DFT results

HSE06@PBE gives the (0001) face of low quartz (O2Si) (9.1 Å slab) a calculated band gap of 5.64 eV. Measurements on bulk O2Si (quartz, P3121) find a band gap of 9.0 eV (approximate). HSE06@PBE predicts that the beta-AlGaO3 (100) surface (11.9 Å slab) has a calculated band gap of 4.83 eV. Experimentally, AlGaO3 (alloy, R-3c) has a band gap of 6.45 eV (film, XPS energy-loss onset). PBE predicts that a (010) film of PtGe2 (about 12 Å thick) has a calculated band gap of 0.00 eV. RPBE predicts that the As2Mo (100) surface in I4/mmm, #139 (6.7 Å slab) has a calculated band gap of 0.00 eV. When bulk As2Mo (C2/m) is measured, the band gap is 0 eV (a metal, no gap). PBE predicts that GeSi in R-3m, #166 has a calculated band gap of 0.38 eV. Experiment gives Si0.5Ge0.5 (alloy, amorphous) an optical gap of 1.43 eV (film, hydrogenated a-Si,Ge:H, about 50 at.% Ge, magnetron sputtered, Tauc plot). GLLB-SC predicts that Sc2Se2Te in I-4m2, #119 has a calculated band gap of 0.98 eV. LDA gives the (11-20) surface of PbSnSeTe in R3m (6.6 Å film) a calculated band gap of 0.33 eV. HSE06@PBE predicts that the (010) surface of AlBN2 in Cm (4.0 Å film) has a calculated band gap of 2.47 eV.